First-principles data

According to r2SCAN meta-GGA, Heusler Fe<sub>2</sub>VAl has a calculated minimum direct band gap of 0.45 eV.

At the r2SCAN meta-GGA level, Hf<sub>2</sub>Mn (Fd-3m) shows a mean atomic volume of 19.1 Å^3/atom.

According to r2SCAN meta-GGA, Al<sub>2</sub>CS (R-3m) has a crystal density of 2.56 g/cm^3, an energy above the lowest-energy combination of other phases of -21 meV/atom and a crystal binding energy relative to isolated atoms of 5.15 eV per atom.

According to r2SCAN+rVV10, Ti<sub>2</sub>TaMo<sub>2</sub> (I4/mmm) (remark: the magnetic order is undecided) has a maximum local moment m<sub>max</sub> of 0.32 μ_B, a μ<sub>0M</sub> of 0.11 T, a magnitude of the spin polarisation P at the Fermi energy of 12 % and a magnetic energy difference ΔE = E<sub>other</sub> − E<sub>FM</sub> (lowest-energy other order) of 1 meV per magnetic atom.

At the AFQMC on cohesion (against r2SCAN) level, KInO2 (R-3m) shows a cohesive energy correction ΔE<sub>coh</sub> from AFQMC of 0.04 eV per atom.

At the HSE06 hybrid DFT level, tetraboron carbide (Cm) shows a calculated energy gap of 3.80 eV. Measurements on B4C (rhombohedral, R-3m) find a band gap of 2.1 eV (298 K, listed as direct).

According to r2SCAN meta-GGA, Mn<sub>3</sub>Ga<sub>2</sub>Al<sub>2</sub> (I4/mmm) has a calculated energy gap of 0.00 eV.

According to DD-RSH-CAM with spin-orbit coupling, LiCaPaF8 (I-4) has a calculated DD-RSH-CAM minimum direct gap minus fundamental gap of 0.01 eV.

According to r2SCAN+U, Mn(NO3)2 (Pa-3) has a mean atomic volume of 12.5 Å^3/atom. When Mn(NO3)2 (Pa-3) is measured, the volume is 11.85 Å³/atom (diffraction).

According to r2SCAN meta-GGA, KCu<sub>4</sub>S<sub>3</sub> (P4/mmm) has a calculated energy gap of 0.00 eV. In the lab, it shows a band gap of 0 eV (metallic, no gap).

At the r2SCAN meta-GGA level, the fluoro-tremolite Ca<sub>2</sub>Mg<sub>5</sub>Si<sub>8</sub>O<sub>22</sub>F<sub>2</sub>(100) surface shows a surface energy γ of 1.09 J/m².

At the HSE06 hybrid DFT level, Be<sub>2</sub>SnSiP<sub>4</sub> (I-4) shows an enthalpy of formation of -0.36 eV per atom.

According to r2SCAN meta-GGA, Ba<sub>5</sub>Ru<sub>2</sub>O<sub>10</sub> (P6<sub>3</sub>/mmc) has a maximum local moment m<sub>max</sub> of 1.43 μ_B, a μ<sub>0M</sub> of 0.00 T and a magnetic energy difference ΔE = E<sub>other</sub> − E<sub>FM</sub> (lowest-energy other order) of -43 meV per magnetic atom.

At the r2SCAN meta-GGA level, Zr<sub>8</sub>Bi (Cmcm) shows an enthalpy of formation of -0.09 eV per atom.

According to r2SCAN meta-GGA, Ba(ClO<sub>3</sub>)<sub>2</sub>·H<sub>2</sub>O (C2/c) has a net magnetization of 0.00 μ_B/atom.

At the r2SCAN meta-GGA level, barite (barium sulphate) shows a crystal density of 4.45 g/cm^3, an energy above the lowest-energy combination of other phases of -157 meV/atom and a crystal binding energy relative to isolated atoms of 5.18 eV per atom. Measurements on it find a density of 4.5 g/cm³ (orthorhombic, 298 K) and a cohesive energy of 2929 kJ/mol, or 5.06 eV per atom (298 K, enthalpy of atomisation at 298.15 K).

At the r2SCAN meta-GGA level, InV<sub>2</sub>O<sub>6</sub> (C2/m) shows a mean atomic volume of 11.4 Å^3/atom.

According to r2SCAN+rVV10, the GeI<sub>3</sub>(120) surface (Pnma) has a surface energy γ of 0.12 J/m².

According to r2SCAN+DMFT at 600 K with a fixed double counting, paramagnetic, CoNi<sub>4</sub>Be (P4/mmm) has a gap in the paramagnetic DMFT spectral function of 0.0 eV, a largest equal-time local moment along one axis in DMFT of 1.61 μ_B and a largest persistent on-site moment along one axis in the paramagnetic DMFT solution of 0.91 μ_B.

According to AFQMC on the volume (against r2SCAN), θ-aluminum(III) oxide (C2/m) has a relative AFQMC correction to the equilibrium volume of 0.9 %.

According to r2SCAN meta-GGA, YTa3O9 (P21/m) has a net magnetization of 0.00 μ_B/atom.

At the r2SCAN+U level, the NiAsO<sub>3</sub>(010) surface (P2<sub>1</sub>/c) shows a surface energy γ of 0.21 J/m².

According to r2SCAN meta-GGA, MnCo (Pm-3m) has a mean atomic volume of 11.5 Å^3/atom.

At the derived from diffusion Monte Carlo on cohesion (with LDA's fixed nodes) and from the RPA on formation and cohesion (on r2SCAN's orbitals) level, Ca<sub>5</sub>TeS<sub>4</sub> (I4/mmm) shows a cohesive-energy deficit in the random-phase approximation (RPA) of 0.20 eV per atom.

According to diffusion Monte Carlo on cohesion (with LDA's fixed nodes, against r2SCAN), Ba<sub>3</sub>Sc<sub>2</sub>F<sub>12</sub> (P4/mbm) has a diffusion Monte Carlo correction to the cohesive energy of -0.03 eV per atom.

According to r2SCAN+U, Li<sub>4</sub>Ni<sub>3</sub>Sn<sub>3</sub>Nb<sub>2</sub>O<sub>16</sub> (Cm) has an enthalpy of formation of -2.14 eV per atom.

According to r2SCAN meta-GGA, Fe<sub>6</sub>Ga (R-3m) has a net magnetization of 2.17 μ_B/atom.

At the GW (G₀W₀@HSE06) level, Sc3GaO6 (R-3) shows a calculated energy gap of 7.58 eV.

At the r2SCAN+rVV10 level, beta-Zr<sub>2</sub>N<sub>2</sub>S shows a net magnetization of 0.00 μ_B/atom.

At the r2SCAN+DMFT at 600 K with a fixed double counting, paramagnetic level, TiCuSi (Pnma) shows a gap in the paramagnetic DMFT spectral function of 0.0 eV, a DMFT mass renormalization of 1.20, a coefficient of the T-linear electronic heat capacity per formula unit in DMFT of 4.4 mJ/(mol K²), a largest equal-time local moment along one axis in DMFT of 1.62 μ_B and a largest persistent on-site moment along one axis in the paramagnetic DMFT solution of 0.20 μ_B.

At the r2SCAN meta-GGA level, the (1-21) surface of PdAg4Au7 (P-1) shows a WF of 4.88 eV.

According to HSE06 hybrid DFT, Cs<sub>2</sub>Mg<sub>2</sub>Te<sub>3</sub> (C2/m) has a calculated energy gap of 2.53 eV.